Simulation summary

crystal & space group & system & lab value & functional & result \\
\hline
ordered Mg0.75Zn0.25O & Imm2 & +2% uniaxial strain along [100] & - & HSE06@PBE & calculated VBM–CBM gap 4.06 eV \\
GeSi2N4 & P21/m & -1% uniaxial strain along [010] & - & PBE+D3(BJ) & calculated VBM–CBM gap 3.86 eV \\
Bi4SeTe5 & - & sheet, +3.6% uniaxial strain in its plane, at right angles to a shortest lattice vector & - & PBE+D3(BJ) & CBM depth below vacuum 4.72 eV \\
EuCd2As2 & P-3m1 & - & saturation moment per atom = 1.42 μB (trigonal layered, in a saturating field, 2 K, SQUID magnetisation) & DFT (LDA) & total magnetic moment per atom 1.39 Bohr magnetons per atom \\